Relaxed structures from a DFT study of Hf on W's site in WSe2 (P63/mmc)

They can include metastable forms and reference structures, such as a clean host or a free molecule. Learned potentials proposed many of the starting structures, and made any amorphous part.

A periodic cell (HfSe36W17, charge -2), relaxed in HSE06 with forces of up to 0.11 eV/Å left:
54
Lattice="9.9001 0 0 4.95 8.5737 0 0 0 13.1509" pbc="T T T"
Se 1.713 0.918 1.582
Se 4.954 0.949 1.605
Se 8.188 0.918 1.583
Se 3.295 3.808 1.636
Se 6.605 3.812 1.632
Se 9.901 3.882 1.583
Se 4.953 6.672 1.633
Se 8.255 6.672 1.625
Se 11.548 6.674 1.609
W 3.327 1.881 3.272
W 6.563 1.891 3.272
Hf 9.891 1.895 3.272
W 4.948 4.761 3.272
W 8.249 4.781 3.273
W 11.543 4.794 3.272
W 6.616 7.606 3.274
W 9.902 7.621 3.272
W 13.172 7.594 3.273
Se 4.954 0.948 4.939
Se 3.295 3.808 4.909
Se 6.604 3.811 4.912
Se 4.953 6.671 4.914
Se 8.256 6.672 4.921
Se 11.548 6.674 4.936
Se 1.712 0.92 4.962
Se 8.191 0.918 4.96
Se 9.903 3.88 4.963
Se 3.3 1.905 8.194
Se 6.6 1.905 8.195
Se 9.9 1.905 8.193
Se 4.949 4.763 8.193
Se 8.249 4.762 8.195
Se 11.55 4.762 8.194
Se 6.599 7.62 8.195
Se 9.899 7.621 8.196
Se 13.201 7.621 8.194
W 1.654 0.956 9.848
W 4.954 0.957 9.85
W 8.255 0.956 9.849
W 3.305 3.814 9.849
W 6.603 3.814 9.849
W 9.905 3.814 9.849
W 4.954 6.67 9.849
W 8.253 6.671 9.849
W 11.556 6.671 9.849
Se 3.299 1.903 11.505
Se 6.602 1.904 11.505
Se 9.901 1.904 11.505
Se 4.95 4.761 11.506
Se 8.25 4.761 11.504
Se 11.55 4.762 11.504
Se 6.599 7.62 11.504
Se 9.9 7.619 11.503
Se 13.201 7.62 11.504

A periodic cell (HfSe36W17, charge +2), relaxed in HSE06:
54
Lattice="9.9001 0 0 4.95 8.5737 0 0 0 13.1509" pbc="T T T"
Se 1.732 0.896 1.609
Se 8.182 0.908 1.624
Se 4.947 0.959 1.633
Se 3.333 3.825 1.639
Se 6.63 3.815 1.644
Se 9.895 3.909 1.606
Se 4.972 6.699 1.645
Se 8.296 6.686 1.59
Se 11.545 6.655 1.627
W 3.319 1.926 3.287
W 6.549 1.9 3.293
Hf 9.927 1.922 3.288
W 4.981 4.783 3.287
W 11.572 4.769 3.286
W 8.244 4.855 3.289
W 6.691 7.563 3.282
W 9.903 7.62 3.287
W 13.158 7.576 3.28
Se 8.178 0.914 4.948
Se 4.94 0.959 4.941
Se 3.327 3.835 4.934
Se 6.631 3.821 4.932
Se 4.968 6.701 4.924
Se 11.55 6.662 4.944
Se 1.734 0.898 4.963
Se 9.894 3.91 4.968
Se 8.291 6.693 4.982
Se 3.314 1.91 8.217
Se 6.611 1.907 8.217
Se 9.912 1.908 8.217
Se 4.963 4.766 8.22
Se 8.264 4.768 8.217
Se 11.561 4.765 8.215
Se 6.613 7.625 8.218
Se 9.912 7.628 8.22
Se 13.213 7.628 8.216
W 1.669 0.963 9.864
W 4.966 0.968 9.866
W 8.268 0.965 9.863
W 3.317 3.822 9.863
W 6.62 3.82 9.863
W 9.917 3.825 9.863
W 4.967 6.684 9.864
W 8.268 6.68 9.863
W 11.569 6.678 9.861
Se 3.307 1.913 11.512
Se 6.614 1.913 11.511
Se 9.909 1.913 11.509
Se 4.96 4.773 11.506
Se 8.26 4.771 11.508
Se 11.561 4.772 11.508
Se 6.612 7.63 11.509
Se 9.912 7.628 11.506
Se 13.207 7.629 11.509

A periodic cell (HfSe36W17, charge +2), relaxed in HSE06 with forces of up to 0.13 eV/Å left:
54
Lattice="9.9001 0 0 4.95 8.5737 0 0 0 13.1509" pbc="T T T"
Se 1.747 0.9 1.611
Se 4.966 0.946 1.606
Se 8.186 0.915 1.614
Se 6.622 3.819 1.648
Se 9.905 3.918 1.616
Se 4.968 6.687 1.648
Se 8.286 6.686 1.582
Se 11.547 6.689 1.608
Se 3.3 3.81 1.654
W 3.378 1.877 3.288
W 6.549 1.89 3.287
Hf 9.918 1.899 3.286
W 4.953 4.77 3.285
W 11.552 4.843 3.286
W 8.24 4.857 3.289
W 6.688 7.552 3.285
W 9.898 7.623 3.286
W 13.159 7.589 3.287
Se 3.3 3.813 4.919
Se 6.619 3.819 4.926
Se 4.967 6.688 4.924
Se 1.749 0.9 4.962
Se 4.965 0.947 4.968
Se 8.185 0.916 4.96
Se 9.905 3.917 4.959
Se 8.285 6.687 4.992
Se 11.548 6.691 4.965
Se 3.311 1.913 8.217
Se 6.611 1.911 8.217
Se 9.912 1.912 8.216
Se 4.962 4.769 8.217
Se 8.262 4.77 8.218
Se 11.561 4.769 8.216
Se 6.611 7.627 8.218
Se 9.913 7.629 8.221
Se 13.212 7.63 8.217
W 1.67 0.964 9.863
W 4.965 0.966 9.864
W 8.269 0.968 9.863
W 3.317 3.825 9.862
W 6.62 3.821 9.863
W 9.916 3.821 9.862
W 4.965 6.68 9.863
W 8.267 6.683 9.864
W 11.572 6.678 9.862
Se 3.31 1.913 11.509
Se 6.612 1.912 11.509
Se 9.913 1.911 11.509
Se 4.961 4.769 11.508
Se 8.262 4.769 11.507
Se 11.561 4.769 11.509
Se 6.61 7.628 11.508
Se 9.914 7.627 11.506
Se 13.211 7.629 11.508

A periodic cell (HfSe36W17, net moment 2 μB), relaxed in HSE06 with forces of up to 0.20 eV/Å left:
54
Lattice="9.9001 0 0 4.95 8.5737 0 0 0 13.1509" pbc="T T T"
Se 1.727 0.906 1.598
Se 8.174 0.909 1.616
Se 4.932 0.954 1.614
Se 3.318 3.825 1.626
Se 6.619 3.812 1.65
Se 9.895 3.902 1.597
Se 8.277 6.686 1.615
Se 11.533 6.656 1.608
Se 4.953 6.688 1.655
W 3.32 1.93 3.284
W 6.521 1.871 3.284
Hf 9.927 1.919 3.285
W 4.963 4.765 3.284
W 8.257 4.831 3.284
W 11.574 4.77 3.284
W 6.661 7.59 3.284
W 9.913 7.625 3.284
W 13.118 7.572 3.284
Se 3.318 3.823 4.943
Se 6.619 3.811 4.918
Se 4.954 6.687 4.914
Se 1.728 0.905 4.971
Se 8.175 0.908 4.952
Se 4.932 0.952 4.954
Se 9.896 3.902 4.971
Se 8.278 6.686 4.953
Se 11.533 6.655 4.96
Se 3.299 1.905 8.21
Se 6.598 1.904 8.209
Se 9.899 1.904 8.207
Se 4.95 4.763 8.208
Se 8.248 4.762 8.21
Se 11.549 4.761 8.21
Se 6.599 7.62 8.21
Se 9.899 7.621 8.21
Se 13.199 7.62 8.21
W 1.653 0.957 9.86
W 4.954 0.957 9.86
W 8.254 0.957 9.86
W 3.305 3.815 9.86
W 6.604 3.815 9.86
W 9.904 3.813 9.86
W 4.954 6.672 9.86
W 8.253 6.672 9.86
W 11.554 6.673 9.859
Se 3.298 1.905 11.51
Se 6.599 1.904 11.51
Se 9.898 1.904 11.512
Se 4.95 4.763 11.511
Se 8.248 4.762 11.51
Se 11.549 4.762 11.509
Se 6.599 7.619 11.51
Se 9.899 7.62 11.51
Se 13.199 7.62 11.51

A periodic cell (HfSe36W17, charge +1, net moment 1 μB), relaxed in DD-RSH-CAM:
54
Lattice="9.9001 0 0 4.95 8.5737 0 0 0 13.1509" pbc="T T T"
Se 1.735 0.905 1.595
Se 4.961 0.939 1.592
Se 8.178 0.911 1.598
Se 6.61 3.81 1.644
Se 9.902 3.913 1.596
Se 4.954 6.678 1.641
Se 8.271 6.682 1.595
Se 11.539 6.687 1.592
Se 3.289 3.804 1.65
W 3.367 1.864 3.284
W 6.537 1.878 3.288
Hf 9.899 1.905 3.284
W 4.947 4.761 3.284
W 8.236 4.836 3.286
W 11.549 4.844 3.285
W 6.652 7.573 3.282
W 9.902 7.624 3.285
W 13.148 7.579 3.28
Se 3.287 3.808 4.918
Se 6.611 3.812 4.926
Se 4.953 6.678 4.926
Se 1.736 0.907 4.972
Se 4.957 0.938 4.978
Se 8.177 0.913 4.97
Se 9.9 3.913 4.974
Se 8.269 6.686 4.974
Se 11.542 6.69 4.976
Se 3.3 1.904 8.207
Se 6.599 1.903 8.208
Se 9.899 1.903 8.206
Se 4.949 4.761 8.207
Se 8.25 4.761 8.207
Se 11.549 4.76 8.206
Se 6.599 7.619 8.208
Se 9.899 7.621 8.21
Se 13.201 7.621 8.207
W 1.655 0.957 9.86
W 4.955 0.959 9.861
W 8.255 0.958 9.859
W 3.304 3.815 9.86
W 6.605 3.815 9.859
W 9.905 3.815 9.859
W 4.955 6.673 9.86
W 8.253 6.672 9.859
W 11.556 6.672 9.858
Se 3.296 1.905 11.513
Se 6.601 1.906 11.513
Se 9.898 1.905 11.513
Se 4.948 4.763 11.512
Se 8.248 4.763 11.511
Se 11.549 4.763 11.511
Se 6.599 7.621 11.512
Se 9.899 7.62 11.51
Se 13.198 7.621 11.511

A periodic cell (HfSe36W17), relaxed in DD-RSH-CAM:
54
Lattice="9.9001 0 0 4.95 8.5737 0 0 0 13.1509" pbc="T T T"
Se 1.731 0.907 1.609
Se 8.171 0.909 1.598
Se 4.951 0.953 1.629
Se 3.303 3.816 1.634
Se 6.612 3.817 1.641
Se 9.899 3.906 1.609
Se 4.957 6.683 1.644
Se 8.267 6.678 1.614
Se 11.546 6.673 1.626
W 3.322 1.899 3.285
W 6.565 1.896 3.284
Hf 9.885 1.896 3.284
W 4.947 4.762 3.284
W 8.242 4.813 3.284
W 11.557 4.789 3.284
W 6.644 7.589 3.284
W 9.896 7.618 3.284
W 13.166 7.593 3.285
Se 4.951 0.953 4.94
Se 3.303 3.815 4.935
Se 6.611 3.816 4.928
Se 4.958 6.683 4.925
Se 11.545 6.672 4.943
Se 1.73 0.906 4.959
Se 8.172 0.908 4.971
Se 9.9 3.906 4.96
Se 8.267 6.678 4.954
Se 3.299 1.902 8.205
Se 6.6 1.903 8.205
Se 9.9 1.903 8.204
Se 4.949 4.761 8.205
Se 8.25 4.761 8.205
Se 11.55 4.761 8.204
Se 6.6 7.62 8.206
Se 9.901 7.621 8.205
Se 13.199 7.62 8.205
W 1.654 0.958 9.861
W 4.955 0.958 9.86
W 8.255 0.957 9.86
W 3.304 3.814 9.86
W 6.605 3.815 9.86
W 9.905 3.814 9.859
W 4.954 6.673 9.859
W 8.255 6.673 9.86
W 11.555 6.673 9.859
Se 3.299 1.905 11.515
Se 6.598 1.905 11.515
Se 9.899 1.906 11.515
Se 4.948 4.763 11.514
Se 8.25 4.763 11.513
Se 11.547 4.764 11.514
Se 6.598 7.622 11.514
Se 9.9 7.622 11.514
Se 13.199 7.622 11.514

A periodic cell (HfSe36W17, charge -1, net moment 1 μB), relaxed in DD-RSH-CAM:
54
Lattice="9.9001 0 0 4.95 8.5737 0 0 0 13.1509" pbc="T T T"
Se 1.727 0.912 1.597
Se 8.176 0.913 1.595
Se 4.95 0.953 1.622
Se 3.303 3.816 1.636
Se 6.611 3.816 1.64
Se 9.901 3.901 1.6
Se 4.956 6.68 1.641
Se 8.264 6.678 1.619
Se 11.546 6.673 1.622
W 3.326 1.9 3.284
W 6.561 1.895 3.284
Hf 9.894 1.898 3.284
W 4.95 4.764 3.284
W 8.243 4.806 3.285
W 11.556 4.79 3.284
W 6.634 7.593 3.284
W 9.897 7.62 3.284
W 13.169 7.593 3.284
Se 4.951 0.952 4.946
Se 3.303 3.815 4.933
Se 6.611 3.815 4.928
Se 4.957 6.679 4.928
Se 11.547 6.672 4.947
Se 1.728 0.91 4.971
Se 8.176 0.911 4.974
Se 9.901 3.9 4.97
Se 8.264 6.678 4.95
Se 3.299 1.904 8.204
Se 6.599 1.904 8.204
Se 9.899 1.905 8.202
Se 4.949 4.762 8.203
Se 8.249 4.762 8.204
Se 11.549 4.762 8.203
Se 6.599 7.62 8.204
Se 9.9 7.621 8.204
Se 13.199 7.621 8.204
W 1.654 0.957 9.86
W 4.954 0.958 9.86
W 8.255 0.957 9.86
W 3.304 3.815 9.86
W 6.604 3.815 9.86
W 9.905 3.814 9.859
W 4.954 6.672 9.859
W 8.254 6.673 9.86
W 11.555 6.672 9.859
Se 3.299 1.905 11.516
Se 6.599 1.904 11.516
Se 9.899 1.905 11.517
Se 4.949 4.763 11.516
Se 8.249 4.762 11.515
Se 11.549 4.763 11.515
Se 6.599 7.621 11.515
Se 9.9 7.621 11.515
Se 13.199 7.621 11.515

A periodic cell (HfSe36W17, charge -2), relaxed in DD-RSH-CAM:
54
Lattice="9.9001 0 0 4.95 8.5737 0 0 0 13.1509" pbc="T T T"
Se 1.718 0.916 1.573
Se 4.954 0.949 1.603
Se 8.184 0.915 1.574
Se 3.297 3.809 1.631
Se 6.604 3.812 1.628
Se 9.902 3.888 1.573
Se 4.953 6.671 1.628
Se 8.255 6.672 1.622
Se 11.548 6.675 1.607
W 3.328 1.884 3.273
W 6.563 1.893 3.272
Hf 9.892 1.897 3.272
W 4.947 4.76 3.273
W 8.245 4.78 3.272
W 11.546 4.792 3.272
W 6.613 7.604 3.273
W 9.901 7.621 3.273
W 13.174 7.593 3.273
Se 4.954 0.948 4.942
Se 3.297 3.809 4.914
Se 6.604 3.812 4.917
Se 4.953 6.671 4.918
Se 8.256 6.671 4.923
Se 11.549 6.674 4.938
Se 1.718 0.916 4.972
Se 8.184 0.914 4.971
Se 9.903 3.886 4.972
Se 3.3 1.904 8.192
Se 6.6 1.904 8.192
Se 9.899 1.905 8.19
Se 4.949 4.762 8.19
Se 8.249 4.762 8.192
Se 11.55 4.762 8.191
Se 6.599 7.62 8.192
Se 9.899 7.62 8.192
Se 13.2 7.621 8.191
W 1.654 0.956 9.849
W 4.955 0.957 9.85
W 8.255 0.957 9.849
W 3.305 3.814 9.849
W 6.603 3.814 9.849
W 9.905 3.814 9.849
W 4.954 6.67 9.849
W 8.254 6.671 9.849
W 11.555 6.671 9.849
Se 3.299 1.904 11.507
Se 6.601 1.904 11.507
Se 9.9 1.903 11.508
Se 4.95 4.761 11.508
Se 8.249 4.761 11.506
Se 11.55 4.761 11.506
Se 6.599 7.619 11.506
Se 9.9 7.619 11.506
Se 13.2 7.62 11.506

A periodic cell (HfSe36W17, charge +2), relaxed in DD-RSH-CAM:
54
Lattice="9.9001 0 0 4.95 8.5737 0 0 0 13.1509" pbc="T T T"
Se 1.733 0.896 1.6
Se 8.181 0.907 1.614
Se 4.949 0.96 1.631
Se 3.333 3.824 1.636
Se 6.629 3.816 1.638
Se 9.896 3.91 1.598
Se 4.973 6.698 1.639
Se 8.295 6.686 1.589
Se 11.547 6.656 1.624
W 3.317 1.924 3.287
W 6.554 1.901 3.293
Hf 9.925 1.919 3.288
W 4.98 4.783 3.287
W 11.57 4.768 3.286
W 8.245 4.851 3.289
W 6.687 7.567 3.282
W 9.903 7.62 3.287
W 13.162 7.58 3.28
Se 4.941 0.96 4.944
Se 3.326 3.834 4.937
Se 6.63 3.821 4.938
Se 4.968 6.7 4.93
Se 11.552 6.664 4.946
Se 1.735 0.898 4.972
Se 8.177 0.914 4.958
Se 9.895 3.912 4.976
Se 8.29 6.693 4.984
Se 3.314 1.909 8.213
Se 6.611 1.907 8.213
Se 9.912 1.908 8.213
Se 4.963 4.766 8.216
Se 8.264 4.768 8.212
Se 11.561 4.764 8.21
Se 6.612 7.625 8.214
Se 9.912 7.628 8.216
Se 13.213 7.627 8.211
W 1.669 0.963 9.864
W 4.966 0.968 9.866
W 8.268 0.965 9.863
W 3.317 3.822 9.863
W 6.62 3.82 9.863
W 9.917 3.825 9.863
W 4.966 6.685 9.864
W 8.268 6.68 9.863
W 11.569 6.678 9.861
Se 3.307 1.913 11.517
Se 6.613 1.913 11.515
Se 9.909 1.913 11.513
Se 4.96 4.773 11.511
Se 8.26 4.771 11.512
Se 11.561 4.772 11.513
Se 6.612 7.63 11.514
Se 9.912 7.628 11.51
Se 13.207 7.63 11.513

A periodic cell (HfSe36W17, net moment 2 μB), relaxed in DD-RSH-CAM with forces of up to 0.14 eV/Å left:
54
Lattice="9.9001 0 0 4.95 8.5737 0 0 0 13.1509" pbc="T T T"
Se 1.724 0.908 1.594
Se 8.179 0.912 1.602
Se 4.945 0.953 1.624
Se 3.309 3.821 1.635
Se 6.608 3.817 1.637
Se 9.898 3.897 1.587
Se 4.957 6.69 1.646
Se 8.273 6.674 1.615
Se 11.54 6.665 1.616
W 3.32 1.914 3.285
W 6.551 1.899 3.285
Hf 9.902 1.91 3.285
W 4.956 4.772 3.284
W 8.253 4.798 3.284
W 11.549 4.779 3.284
W 6.658 7.593 3.284
W 9.903 7.618 3.284
W 13.146 7.585 3.283
Se 4.945 0.952 4.945
Se 3.309 3.821 4.934
Se 6.608 3.817 4.931
Se 4.957 6.689 4.923
Se 1.724 0.908 4.974
Se 8.179 0.911 4.967
Se 9.899 3.897 4.982
Se 8.273 6.674 4.953
Se 11.541 6.665 4.953
Se 3.3 1.904 8.205
Se 6.599 1.903 8.205
Se 9.899 1.903 8.204
Se 4.949 4.761 8.205
Se 8.25 4.761 8.205
Se 11.549 4.761 8.205
Se 6.599 7.62 8.206
Se 9.899 7.62 8.206
Se 13.2 7.62 8.205
W 1.654 0.957 9.86
W 4.954 0.958 9.86
W 8.255 0.957 9.86
W 3.304 3.815 9.86
W 6.604 3.815 9.859
W 9.905 3.814 9.859
W 4.954 6.673 9.86
W 8.254 6.672 9.86
W 11.555 6.672 9.859
Se 3.298 1.905 11.515
Se 6.599 1.905 11.514
Se 9.899 1.905 11.515
Se 4.949 4.763 11.514
Se 8.249 4.763 11.513
Se 11.549 4.763 11.514
Se 6.599 7.621 11.514
Se 9.899 7.62 11.513
Se 13.198 7.621 11.514
